formula; symmetry; system; theory; result; expt.
cubic Hf3InC; Pm-3m, cubic; non-spin-polarized; r²SCAN; compression modulus 152 GPa; -
monoclinic PtIn(51-1) surface; C2/m, monoclinic; -; r²SCAN; work function φ 4.58 eV; -
monoclinic BaGaN; C2/m, monoclinic; -; r²SCAN; average volume per atom 23.6 Å3/atom; -
monoclinic RhGe7Te16; C2, monoclinic; -; r2SCAN+rVV10; average volume per atom 32.2 Å3/atom; -
diamond cubic Si(100) surface; Fd-3m, cubic; -; r²SCAN; ionisation energy 5.12 eV; ionisation energy 5.3 eV (diamond, single crystal, (100) face, clean 2x1 reconstructed surface)
monoclinic Mn16Rh15AgSi16; Cm, monoclinic; -; GGA-PBEsol; "largest site-resolved magnetic moment 3.16 Bohr magnetons; saturation magnetization 0.95 T; absolute spin polarisation at the Fermi level 39 %; energy by which FM order is favored over the best competing order 14 meV per magnetic atom"; -
ZrTi4N; C2/c; interstitial C; r²SCAN; "binding energy of a single interstitial C atom 1.72 eV; partial atomic volume of a single added C atom 4.8 Å^3; change in total magnetic moment of the cell on adding one C atom 0.00 Bohr magnetons"; -
orthorhombic La7Tl3N2; Cmmm, orthorhombic; -; r²SCAN; magnetic moment per atom 0.00 Bohr magnetons per atom; -
orthorhombic Fe5Ir7(201) surface; Cmmm, orthorhombic; -; r²SCAN; work function φ 5.22 eV; -
L11 AgSbTe2; -; -; r2SCAN+rVV10; compression modulus 57 GPa; AgSbTe2 (rocksalt (B1), disordered Ag/Sb, Fm-3m): bulk modulus 45 GPa (powder, 300 K, high-pressure X-ray diffraction)
Zn2GeSiP4; I-4; -; r²SCAN; minimum site-exchange energy of two unlike atoms 0.02 eV; -
2H-AlN; -; manganese incorporated on the aluminum sublattice; r2SCAN, against HSE06's band edges; "donor energy level below the bottom of the conduction band 3.77 eV; acceptor level position above E_v 2.71 eV; depth of the defect's deepest level from the nearer band edge 2.71 eV; defect-related photoluminescence (PL) peak energy 2.11 eV; classical barrier for nonradiative carrier capture 1.42 eV"; -